Simulation summary

compound; symmetry; case; expt.; functional; remark; result
ordered Hf₀.₇₅Zr₀.₂₅Se₂; Amm2, No. 38; under biaxial strain of -0.5% in the (001) plane; -; DFT (PBEsol); -; "lattice constant a 4.548 Å; lattice constant b 9.072 Å; lattice constant c 13.31 Å; density 7.613 g/cm³; mean distance to the nearest neighbour 2.645 Å; shortest distance from Se to its first shell of neighbours 2.638 Å"
C₅Hf₄Ta; R3̄m, No. 166; under biaxial strain of +1% in the (101̄0) plane; -; DFT (PBEsol); -; "lattice constant c 40.01 Å; density 13.10 g/cm³; mean distance to the nearest neighbour 2.273 Å; shortest distance from Hf to its first shell of neighbours 2.281 Å; longest distance from Hf to its first shell of neighbours 2.329 Å; strain normal to the (10-10) plane -0.498 %"
rutile stannic oxide; P4₂/mnm, No. 136; under biaxial strain of +1% in the (110) plane; SnO2 (P42/mnm): band gap = 3.7 eV (n-type); HSEsol; -; calculated band gap 2.55 eV
AsCd₂MgP; P3m1, No. 156; -; -; hybrid DFT (HSE06); doubtful: the step to a band edge, which was taken from another method's bands, may not hold here; calculated band gap 0.88 eV
ordered HgSe₀.₈Te₀.₂; I4̄m2, No. 119; -2% [001] uniaxial strain; -; DFT (PBEsol); -; volume 30.0 Å³ per atom
SbOBr (antimonyl bromide); -; freestanding sheet; -; DFT (PBE); -; electron affinity 4.63 eV
ordered Sn₀.₅Ge₀.₅O₂; Cc, No. 9; -; -; r2SCAN+rVV10; -; calculated band gap 3.14 eV
ordered Hf₀.₄Zr₀.₆Se₂; C2/m, No. 12; +0.75% [010] uniaxial strain; -; DFT (PBE); -; "lattice constant a 12.59 Å; lattice constant b 5.040 Å; lattice constant c 11.94 Å; density 7.039 g/cm³; mean distance to the nearest neighbour 2.687 Å; shortest distance from Hf to its first shell of neighbours 2.660 Å"
Sr2TiFeO6; Fm-3m; -; -; hybrid DFT (HSE06); doubtful: the run may have ended in a false, metastable or unconverged electronic or spin state; calculated band gap 0.00 eV
ordered HfW₀.₅Mo₁.₅N₃; P3m1, No. 156; +1.6% [0001] uniaxial strain; -; DFT-LDA; -; density of states within about 0.4 eV of the Fermi level 0.401 states/eV per atom
MoNbSi₄TiV; Pmm2, No. 25; (010) biaxial strain, ε∥ = +2.4%, ε⊥ = 0; -; DFT (PBEsol); -; "density of states within about 0.2 eV of the Fermi level 0.601 states/eV per atom; energy relative to the unstrained cell 16.75 meV/atom; mean in-plane stress, positive in tension 7.426 GPa"
FH₂In; P4/mmm, No. 123; -1.5% [001] uniaxial strain; -; PET-OMat-S (machine-learned potential); -; volume 15.4 Å³ per atom
ordered Cd₀.₅Hg₀.₅Se₀.₅Te₀.₅; P3m1, No. 156; -; -; DFT (PBE); without LO-TO splitting; highest zone-center phonon 150 cm⁻¹
ordered Ba₀.₅Ca₀.₅TiO₃; Fm3̄m, No. 225; under biaxial strain of -1.5% in the (111) plane; -; vdW-DF-cx; -; calculated band gap 1.80 eV
cubic argentous oxide; -; uniaxial ε_[110] = +1.5%, ε⊥ = 0; unstrained Ag2O (Pn-3m): highest zone-centre phonon = 540 cm⁻¹ (powder, 300 K, far-infrared absorption); PET-MAD-S 1.6 (machine-learned potential); without LO-TO splitting; highest zone-center phonon 533 cm⁻¹
wolframite-type zinc tungsten oxide; -; (100) biaxial strain, ε∥ = +2%, ε⊥ = 0; -; DFT (PBE); -; "energy relative to the unstrained cell 8.147 meV/atom; mean in-plane stress, positive in tension 5.834 GPa"
cubic SrTiO3; Pm-3m; -; highest zone-centre phonon = 544 cm⁻¹ (cubic perovskite, single crystal, 300 K, infrared ellipsometry); DFT (PBE); without LO-TO splitting; highest zone-center phonon 511 cm⁻¹
S₈SnTi₃; P4̄, No. 81; -; -; GFN1-xTB (tight binding); doubtful: it relaxed to a cell whose proportions differ from the given one's by over 8%; volume 21.0 Å³ per atom
AlB4N4P; R3m; -; -; DFT-LDA; -; volume 7.7 Å³ per atom
MgCdZnTe3; P3m1; -; -; MACE-MPA-0+D3(BJ) (machine-learned potential); -; bulk modulus 44 GPa
alpha-pentatantalum trisilicide; I4/mcm, No. 140; under biaxial strain of +1% in the (110) plane; unstrained Ta5Si3 (I4/mcm): band gap = 0 eV (metallic, no gap); MS2; -; calculated band gap 0.00 eV
CoIr; R3̄m, No. 166; -; -; DFT (PBEsol); -; "density of states within about 0.4 eV of the Fermi level 1.232 states/eV per atom; largest spin moment on one atom 1.426 μB"
AuIn; P3m1, No. 156; -; -; DFT (PBE); -; density of states within about 0.2 eV of the Fermi level 0.411 states/eV per atom
CaGa₂Pb₂Zr; Amm2, No. 38; -; -; PET-OMat-S (machine-learned potential); -; volume 25.2 Å³ per atom